| formula | symmetry | case | observed | functional | volume [Å^3/atom] |
|---|---|---|---|---|---|
| TaNbSn4 | I422, #97 | - | - | PBEsol | 22 |
| YTiZrIr2 | I-4m2, #119 | - | - | PET-OMAD-S (machine-learned potential) | 20 |
| HgBeP | P6_3/mmc, #194 | - | - | revTPSS | 17 |
| Ta5W3 | P4/mmm | -0.8% uniaxial strain along [001] | - | PBEsol | 17 |
| zinc-blende HgSe | F-43m | - | volume = 28.15 Å³/atom (diffraction) | PBEsol | 29 |
| SnBr2 | Pnma, #62 | - | - | LDA | 29 |
| CoSb2MnO6 | C2/c, #15 | - | - | PBE+U | 14 |
| Mn3Cu3Se8 | R-3m, #166 | ferromagnetic alignment | - | WC | 20 |
| TaNO | C2/m, #12 | biaxial ε_∥ = -0.8%, (100) plane | unstrained TaNO (C2/m): volume = 13.51 Å³/atom (diffraction) | PBEsol | 13 |
| WIrO4 | Cmmm, #65 | biaxial ε_∥ = +1%, (100) plane | - | PBEsol | 11 |
| TiNiAl6 | C2 | -0.8% uniaxial strain along [100] | - | HSEsol | 15 |
| YPdAu4 | F-43m | - | - | r2SCAN | 19 |
| SrNi2O6 | P-31m, #162 | - | - | PBEsol | 12 |
| TaNbVN3 | P3m1, #156 | biaxial ε_∥ = +1%, (0001) plane | - | PBEsol | 10 |
| Ti2Cu2GeSiSb2 | P-4m2, #115 | - | - | HSE06 | 17 |
| Ta4OsFe3 | P4/mmm, #123 | - | - | r2SCAN+rVV10 | 15 |
| cinnabar CdTe | - | - | CdTe (F-43m): volume = 34.01 Å³/atom (diffraction) | PET-MAD-S 1.6 (machine-learned potential) | 31 |
| Ca2Ni3Ga | R-3m | - | - | PBEsol | 16 |
| Ga4TeSe3 | P6_3mc, #186 | under uniaxial strain of +1.5% in the [1-100] direction | - | LDA | 25 |
| LaBiO4 | C2/c, #15 | under uniaxial strain of +1% in the [010] direction | - | MACE-MPA-0 (machine-learned potential) | 15 |
| Ir2Co3 | I4/mmm, #139 | - | - | PET-OMat-S (machine-learned potential) | 12 |
| Ag2Zn5Al | Pbam, #55 | biaxial ε_∥ = +1%, (010) plane | - | r2SCAN | 15 |
| Ta4Nb7 | P-1 | -1% biaxial strain in the (001) plane | - | r2SCAN | 18 |
| Hf4GaO8 | F-43m, #216 | biaxial ε_∥ = -0.5%, (001) plane | - | r2SCAN+SOC | 15 |
| TaSe2 | R-3m, #166 | biaxial ε_∥ = -0.8%, (0001) plane | unstrained TaSe2 (P63/mmc): volume = 21.67 Å³/atom (diffraction) | r2SCAN+D3(BJ) | 22 |
| B5PN2Sb2 | I-4m2, #119 | - | - | vdW-DF | 12 |
| Fe4Pt3Pd | Pmmm | - | - | r2SCAN | 14 |
| LaIrSbO6 | P312, #149 | biaxial ε_∥ = -3%, (0001) plane | - | MACE-MPA-0 (machine-learned potential) | 14 |
| C10H9N3 | P-1, #2 | pressurized to 1.5 GPa | C10H9N3 (P-1) at ambient pressure: volume = 10.40 Å³/atom (200 K, diffraction) | PET-OMAD-S+D3(BJ) (machine-learned potential) | 9 |
| RuCoAg2Al6 | P3m1, #156 | biaxial ε_∥ = -2.4%, (10-10) plane | - | HSE06 | 15 |
| CsPdBr3 | P6_3/mmc, #194 | - | - | r2SCAN | 31 |
| NaTaI6 | C2/m, #12 | biaxial ε_∥ = +2%, (010) plane | - | rev-vdW-DF2 | 40 |